Simulation summary

1. ordered MgSe$_{0.8}$Te$_{0.2}$ [I$\bar{4}$m2]: PET-OMat-S (machine-learned potential) modulus of rigidity (Hill average) 14.47 GPa, Young's modulus (Voigt–Reuss–Hill average) 38.93 GPa, C$_{11}$ 65.68 GPa, C$_{12}$ 24.30 GPa, C$_{13}$ 36.01 GPa, C$_{33}$ 52.79 GPa
2. Ta-W-Mo compound TaWMo$_2$ [P2/m]: EAM (force field) modulus of rigidity (Hill average) 115.1 GPa, Young's modulus (Voigt–Reuss–Hill average) 301.1 GPa, Voigt-Reuss-Hill Poisson ratio ν$_{VRH}$ 0.308, longitudinal wave velocity of the polycrystalline aggregate 5.394 km/s, aggregate shear-wave velocity V$_S$ 2.843 km/s, Debye temperature derived from elastic moduli 373.8 K
3. tantalum phosphide TaP [P$\bar{6}$m2]: PET-OMAD-S (machine-learned potential) modulus of rigidity (Hill average) 113.0 GPa, Young's modulus (Voigt–Reuss–Hill average) 284.8 GPa, C$_{11}$ 268.8 GPa, C$_{12}$ 118.4 GPa, C$_{13}$ 166.6 GPa, C$_{33}$ 405.8 GPa
4. barium copper selenide BaCu$_2$Se$_2$ [I4/mmm]: PBE modulus of rigidity (Hill average) 19.84 GPa, Young's modulus (Voigt–Reuss–Hill average) 53.22 GPa, C$_{11}$ 107.1 GPa, C$_{12}$ 19.17 GPa, C$_{13}$ 39.48 GPa
5. Ti$_3$VC$_2$N$_2$ [Cm]: GFN1-xTB (tight binding) modulus of rigidity (Hill average) 122.1 GPa, Young's modulus (Voigt–Reuss–Hill average) 314.7 GPa
6. indium gallium aluminum nitride InGaAlN$_3$ [Cm]: PET-OMAD-S+D3(BJ) (machine-learned potential) modulus of rigidity (Hill average) 81.04 GPa, Young's modulus (Voigt–Reuss–Hill average) 210.5 GPa, Voigt-Reuss-Hill Poisson ratio ν$_{VRH}$ 0.298, empirically estimated Vickers hardness 12.24 GPa, longitudinal wave velocity of the polycrystalline aggregate 6.963 km/s, aggregate shear-wave velocity V$_S$ 3.732 km/s
7. titanium tungsten silicide TiWSi$_4$ [Amm2]: MACE-MPA-0 (machine-learned potential) (remark: doubtful: it relaxed to a cell whose proportions differ from the given one's by over 8%) modulus of rigidity (Hill average) 72.08 GPa, Young's modulus (Voigt–Reuss–Hill average) 184.8 GPa, Voigt-Reuss-Hill Poisson ratio ν$_{VRH}$ 0.282, longitudinal wave velocity of the polycrystalline aggregate 5.859 km/s, aggregate shear-wave velocity V$_S$ 3.227 km/s, Debye temperature derived from elastic moduli 446.9 K
8. SnCSi$_{14}$ [P$\bar{4}$2m]: PET-OMat-S (machine-learned potential) modulus of rigidity (Hill average) 56.84 GPa, Young's modulus (Voigt–Reuss–Hill average) 140.7 GPa, C$_{11}$ 148.9 GPa, C$_{12}$ 59.27 GPa, C$_{13}$ 61.90 GPa, C$_{33}$ 141.0 GPa
9. Rb2Na2PBr [P4mm]: PBE modulus of rigidity (Hill average) 7.26 GPa, Young's modulus (Voigt–Reuss–Hill average) 18.64 GPa, C$_{11}$ 32.18 GPa, C$_{12}$ 1.95 GPa, C$_{13}$ 10.60 GPa
10. GaSc5N6 [Cm]: PET-MAD-S 1.6 (machine-learned potential) modulus of rigidity (Hill average) 65.30 GPa, Young's modulus (Voigt–Reuss–Hill average) 171.3 GPa, Voigt-Reuss-Hill Poisson ratio ν$_{VRH}$ 0.312, longitudinal wave velocity of the polycrystalline aggregate 7.685 km/s, aggregate shear-wave velocity V$_S$ 4.021 km/s, Debye temperature derived from elastic moduli 570.0 K
11. indium aluminum oxide InAlO$_3$ [Cm]: MACE-MPA-0 (machine-learned potential) modulus of rigidity (Hill average) 39.23 GPa, Young's modulus (Voigt–Reuss–Hill average) 102.6 GPa, Voigt-Reuss-Hill Poisson ratio ν$_{VRH}$ 0.308, longitudinal wave velocity of the polycrystalline aggregate 5.140 km/s, aggregate shear-wave velocity V$_S$ 2.709 km/s, Debye temperature derived from elastic moduli 396.2 K
12. scandium chromium hydride ScCrH$_2$ [Pmmm]: PET-OMat-S (machine-learned potential) modulus of rigidity (Hill average) 25.93 GPa, Young's modulus (Voigt–Reuss–Hill average) 70.19 GPa, Voigt-Reuss-Hill Poisson ratio ν$_{VRH}$ 0.353, longitudinal wave velocity of the polycrystalline aggregate 5.301 km/s, aggregate shear-wave velocity V$_S$ 2.524 km/s, Debye temperature derived from elastic moduli 391.1 K
13. h-BN: rev-vdW-DF2 modulus of rigidity (Hill average) 92.79 GPa, Young's modulus (Voigt–Reuss–Hill average) 227.6 GPa, C$_{11}$ 882.4 GPa, C$_{12}$ 200.8 GPa, C$_{13}$ -2.82 GPa; vs measured: Young's modulus = 85.5 GPa (hexagonal, ceramic, 298 K, hot-pressed, parallel to pressing direction), C11 = 811 GPa (hexagonal layered, inelastic x-ray scattering), C12 = 169 GPa (single crystal, 300 K); BN (cubic, F-43m): shear modulus = 409 GPa
14. cesium tantalum niobium oxide Cs$_3$TaNb$_2$O$_9$ [P4mm]: MACE-MPA-0+D3(BJ) (machine-learned potential) modulus of rigidity (Hill average) 18.41 GPa, Young's modulus (Voigt–Reuss–Hill average) 50.31 GPa, Voigt-Reuss-Hill Poisson ratio ν$_{VRH}$ 0.367
15. magnesium zinc cadmium sulfide MgZn$_4$CdS$_6$ [C2]: MACE-MPA-0 (machine-learned potential) modulus of rigidity (Hill average) 25.82 GPa, Young's modulus (Voigt–Reuss–Hill average) 68.34 GPa
16. ilmenite-type MgGeO$_3$ [R$\bar{3}$]: PET-OMat-S (machine-learned potential) modulus of rigidity (Hill average) 90.50 GPa, Young's modulus (Voigt–Reuss–Hill average) 229.1 GPa, C$_{11}$ 331.6 GPa, C$_{12}$ 124.9 GPa, C$_{13}$ 76.86 GPa, C$_{33}$ 266.7 GPa